DFT results

Calculations on a (010)-oriented surface of orthorhombic Al1 Zn1 Zr2 in Amm2 (slab thickness = 8.4 Å) with LDA yield an electron work function of 3.59 eV.

With LDA, we obtain for a film with its surfaces parallel to the (11$\bar{2}$0) planes of Cu1 Ru1 (≈8-Å-thick layer) a near-Fermi-level density of states (DOS, window half-width ≈ 0.2 eV) of 1.323 states/eV per atom.

Calculations on the (110) surface of WSb2S in C2/m (6.3 Å film) with r²SCAN yield an electron work function of 4.56 eV.

With mBEEF, we obtain for a Ni-on-Nb substitution (Ni$_\text{Nb}$) in rhombohedral perovskite KNbO$_3$ (11.1% Ni-doped) a highest spin moment of any atom of 0.045 μB.

With PBEsol, we obtain for Ti4CoIr3As4 in P-43m a bulk modulus B of 184 GPa.

Calculations on hexagonal Cu4 Ga6 Y1 in P$\bar{6}$m2 with MACE-MPA-0 (machine-learned potential) yield a modulus of rigidity (Hill average) of 25.94 GPa, an isotropic Young's modulus in the Voigt–Reuss–Hill (VRH) scheme of 70.56 GPa, a c$_{11}$ of 109.0 GPa, a c$_{12}$ of 74.19 GPa, a c$_{13}$ of 65.24 GPa and a c$_{33}$ of 130.4 GPa.

Calculations on InAl3N4 in R3m with LDA (remark: doubtful: it includes the strain energy of another functional's geometry) yield an E$_f$ of -1.25 eV per atom.

Calculations on a Ti-on-Ga substitution (Ti$_\text{Ga}$) in α-Ga$_2$O$_3$ in R$\bar{3}$c (1 of 16 replaced) with r²SCAN yield a cell parameter a of 4.998 Å, a unit cell dimension c of 13.49 Å, an average distance from the dopant site to its 6 nearest neighbors of 2.039 Å and a lattice volume change on a per-atom basis of 0.910 %.

Calculations on a (11$\bar{2}$0)-oriented surface of hexagonal Si1 Sn1 in P6$_3$mc (6.3 Å thick hydrogen-passivated film) with r²SCAN yield a nucleus-to-nucleus film thickness excluding hydrogen atoms of 4.182 Å and a minimum pair distance r$_{min}$ (H atoms omitted) of 2.586 Å.

With PBEsol, we obtain for a (11$\bar{2}$0)-oriented surface of hexagonal Al2 Ni1 Pt1 Ti2 in P$\bar{6}$m2 (slab thickness = 6.5 Å) an electron work function of 4.76 eV.

Calculations on a (110)-oriented surface of B2 GdAl in Pm$\bar{3}$m (slab thickness = 5.1 Å) with r2SCAN+SOC (remark: doubtful: it includes the strain energy of another functional's geometry) yield a γ$_{surf}$ of 0.98 J/m^2.

Calculations on rhombohedral Cu3 O8 P2 in R3 with PBE0 (remark: not the ground state) yield a calculated energy gap between occupied and unoccupied states of 4.158 eV and a highest spin moment of any atom of 0.780 μB. In the lab, Cu3 O8 P2 (P-1) shows an ordered moment of 0.68 μB (for Cu).

Calculations on a neutral Zn interstitial in Ba2Zn6Sn3 in P31m (33-atom cell, from the pure elements) with PBEsol yield a defect formation enthalpy ΔH$_f$ of 0.10 eV.

Calculations on an Au-on-vanadium substitution (Au$_\text{V}$) (12-fold site) in tetragonal B2 V3 in P4/mbm (1 of 18 replaced) with HISS yield a near-Fermi-level density of states (DOS, window half-width ≈ 0.4 eV) of 0.272 states/eV per atom.

Calculations on an O-on-N substitution (O$_\text{N}$) in hexagonal N2 Pb1 Ti4 Zn1 in P$\bar{6}$m2 (25% O-doped) with HSE06 yield a near-Fermi-level density of states (DOS, window half-width ≈ 0.4 eV) of 0.470 states/eV per atom.

Calculations on a neutral vacant S site (Va$_\text{S}$) (site 2 of 3) in monoclinic S5 Se1 Zn6 in C2 (36-atom supercell) with PBEsol yield a calculated widest band gap in the vicinity of the Fermi level of 2.178 eV and a calculated energy gap between occupied and unoccupied states of 2.178 eV.